With GGA-PBEsol, we obtain for Mg6SnO8 (Fm-3m) a volume of 10.4 Å^3/atom.
Calculations on Ag3AsS4 (silver thioarsenate) (I-42m) with r²SCAN yield a volume of 22.7 Å^3/atom. When Ag3AsS4 (Pmn21) is measured, the volume is 22.33 Å³/atom (diffraction).
Calculations on TiTeSe2 (Pm) (+3.6% [100] uniaxial strain) with rev-vdW-DF2 yield a volume of 23.6 Å^3/atom.
With GGA-PBEsol, we obtain for ordered Sn0.125Si0.875 (P-4m2) a volume of 21.6 Å^3/atom.
Calculations on UBC (uranium borocarbide) (Cmcm) (biaxial ε∥ = +0.8%, (001) plane) with r²SCAN yield a volume of 11.9 Å^3/atom.
Calculations on ZrCrGaC (P3m1) with r2SCAN+rVV10 yield a volume of 14.3 Å^3/atom.
Calculations on ordered Sr0.5Ca0.5PbTe2 (P2/m) with r²SCAN yield a volume of 35.3 Å^3/atom.
Calculations on Ru2NiGa2 (I4mm) with MACE-MPA-0 (machine-learned potential) yield a volume of 13.3 Å^3/atom.
With GGA-PBEsol, we obtain for thortveitite (Sc2Si2O7) (C2/m) a volume of 11.5 Å^3/atom. When it is measured, the volume is 11.47 Å³/atom (diffraction).
Calculations on HgIn4As4S (R3m) with GGA-PBEsol yield a volume of 27.8 Å^3/atom.
Calculations on CdHfF6 (P4/mmm) (biaxial ε∥ = -2.25%, (001) plane) with LDA yield a volume of 17.9 Å^3/atom.
With WC, we obtain for ZrNbSi2Bi2 (P4mm) a volume of 20.1 Å^3/atom.
Calculations on CaIrO3-type magnesium metagermanate with MACE-MPA-0 (machine-learned potential) yield a volume of 9.4 Å^3/atom. As measured, MgGeO3 (C2/c) has a volume of 10.88 Å³/atom (293 K, diffraction).
With GFN1-xTB (tight binding), we obtain for Nb8Fe (Fmmm) (pressure: 2 GPa) a volume of 17.5 Å^3/atom.
With r2SCAN+rVV10, we obtain for GeS (germanium monosulfide) (Imm2) (remark: doubtful: it relaxed to a cell whose proportions differ from the given one's by over 8%) a volume of 23.6 Å^3/atom. Experiment gives GeS (Pnma) a volume of 20.54 Å³/atom (diffraction).
With PET-OMAD-S (machine-learned potential), we obtain for TiIrSi (Pnma) (at 5 GPa) a volume of 13.9 Å^3/atom.
With PET-OMat-S (machine-learned potential), we obtain for L21 TaCo2Al (biaxial ε∥ = -1%, (001) plane) a volume of 13.0 Å^3/atom.
Calculations on W2Zr3C5 (R-3m) with GGA-PBEsol yield a volume of 11.6 Å^3/atom.
Calculations on C7H7IN2O (P-1) (pressure: 2 GPa) with PET-OMat-S+D3(BJ) (machine-learned potential) yield a volume of 10.0 Å^3/atom.
With PET-OMat-S (machine-learned potential), we obtain for Pd6NiBi (P4/mmm) a volume of 16.0 Å^3/atom.
With r²SCAN, we obtain for ordered AgPdSb0.5As0.5 (P4mm) a volume of 18.1 Å^3/atom.
Calculations on TaWCo3Cu (R3m) with MACE-MPA-0 (machine-learned potential) yield a volume of 12.6 Å^3/atom.
Calculations on Si5GeP8 (Cc) with GGA-PBEsol yield a volume of 20.1 Å^3/atom.
With GGA-PBEsol, we obtain for chalcopyrite AgAlSe2 (I-42d) (+0.5% uniaxial strain along [001]) a volume of 24.1 Å^3/atom. In the lab, unstrained AgAlSe2 (I-42d) shows a volume of 23.83 Å³/atom (diffraction).